First-principles data

We ran PET-MAD-S 1.6 (machine-learned potential) on hexagonal Li1 Zn5 (P-62m) and found that its formation energy is -0.15 eV/atom.

We ran r2SCAN on Cd2ZnS3 (C2) and found that its formation energy is -0.87 eV/atom.

We ran MACE-MPA-0 (machine-learned potential) on LaYNb2O8 (P2) and found that its formation energy is -3.26 eV/atom.

When orthorhombic ordered PdGe0.5Si0.5 (Pmn21) is calculated with r2SCAN (remark: doubtful: it includes the strain energy of another functional's geometry), the formation energy is -0.46 eV/atom.

We ran optB86b-vdW on trigonal Cr3 N6 Nb2 Ta1 (P31m) (remark: doubtful: it includes the strain energy of another functional's geometry) and found that its formation energy is -0.67 eV/atom.

We ran SevenNet-0 (machine-learned potential) on CuMg2GaS4 (I-42m) and found that its formation energy is -0.98 eV/atom.

We ran r2SCAN on CsRb2TaO8 (I-42m) and found that its formation energy is -1.57 eV/atom.

We ran revPBE on cubic ordered Zn0.5Cd0.5Ga2O4 (F-43m) (remark: doubtful: it includes the strain energy of another functional's geometry) and found that its formation energy is -1.52 eV/atom.

We ran r2SCAN on HgSnCO (R3m) (remark: doubtful: it includes the strain energy of another functional's geometry) and found that its formation energy is 0.06 eV/atom.

We ran LDA on chalcopyrite NaPN2 (I-42d) (remark: doubtful: it includes the strain energy of another functional's geometry) and found that its formation energy is -0.97 eV/atom.

When monoclinic I1 P1 Sn1 (Cm) is calculated with PBE+D3(BJ) (remark: doubtful: it includes the strain energy of another functional's geometry), the formation energy is -0.13 eV/atom.

We ran LDA on triclinic Ca4 Hf3 O12 Sn1 (P-1) and found that its formation energy is -3.55 eV/atom.

When trigonal ordered W0.5Mo0.5N (P3m1) is calculated with SevenNet-l3i5 (machine-learned potential), the formation energy is -0.17 eV/atom.

We ran PBEsol on Cs2PbSnBr5Cl (Amm2) and found that its formation energy is -1.41 eV/atom.

When Ta6SnSb (Pm-3) is calculated with SevenNet-l3i5 (machine-learned potential), the formation energy is -0.08 eV/atom.

When Al4As2PSb (Pm) is calculated with SCAN, the formation energy is -0.49 eV/atom.

When hexagonal Ge1 Mn6 Nd1 Si5 (P6mm) is calculated with PBE, the formation energy is -0.38 eV/atom.

When trigonal Br2 Pb1 (P-3m1) is calculated with PBE (remark: doubtful: it includes the strain energy of another functional's geometry), the formation energy is -1.02 eV/atom. In experiments on Br2 Pb1 (Pnma), the formation enthalpy is -278.7 kJ/mol (standard enthalpy quoted from a thermochemical table).

When testibiopalladite (PdSbTe) is calculated with PET-MAD-S 1.6 (machine-learned potential), the formation energy is -0.37 eV/atom.

We ran PBEsol on orthorhombic Si4 Ta1 Ti1 (F222) and found that its formation energy is -0.63 eV/atom.

We ran MACE-MPA-0 (machine-learned potential) on monoclinic Nb1 O5 Ta1 (P21/m) and found that its formation energy is -2.88 eV/atom.

When tetragonal Ge2 Ni2 Sr1 (I4/mmm) is calculated with r2SCAN (remark: doubtful: it includes the strain energy of another functional's geometry), the formation energy is -0.52 eV/atom.

We ran PET-MAD-S 1.6+D3(BJ) (machine-learned potential) on monoclinic Br3 Sb1 (C2/m) and found that its formation energy is -0.86 eV/atom. In the lab, Br3 Sb1 (phase not stated) shows a formation enthalpy of -62 kcal/mol (298 K).

We ran RPBE on monoclinic Ge2 N4 Si1 (P21/m) (remark: doubtful: it includes the strain energy of another functional's geometry) and found that its formation energy is -0.16 eV/atom.

When CsAgCl2 (Cmcm) is calculated with PET-OMat-S (machine-learned potential), the formation energy is -1.37 eV/atom.

When rhombohedral Ga4 In1 Lu3 O12 (R3) is calculated with PBEsol, the formation energy is -2.38 eV/atom.

We ran LDA on Hf3S5Te (R3) (remark: doubtful: it includes the strain energy of another functional's geometry) and found that its formation energy is -1.53 eV/atom.

We ran PBE on Lu2Sc2As3P (I4/mmm) and found that its formation energy is -1.42 eV/atom.

When PtNi2 (P2/m) is calculated with PET-OMat-S (machine-learned potential), the formation energy is -0.06 eV/atom.

We ran PBE on trigonal As2 Ca1 V2 (P-3m1) and found that its formation energy is -0.60 eV/atom.

When cubic B1 N1 (F-43m) is calculated with MACE-MPA-0 (machine-learned potential), the formation energy is -1.27 eV/atom. As measured, it has a formation enthalpy of -266.8 kJ/mol (cubic (c-B1 N1), 298 K, fluorine combustion calorimetry).

When monoclinic ordered Ga0.375Al0.625Sb0.375As0.625 (Cm) is calculated with TPSS (remark: doubtful: it includes the strain energy of another functional's geometry), the formation energy is -0.28 eV/atom.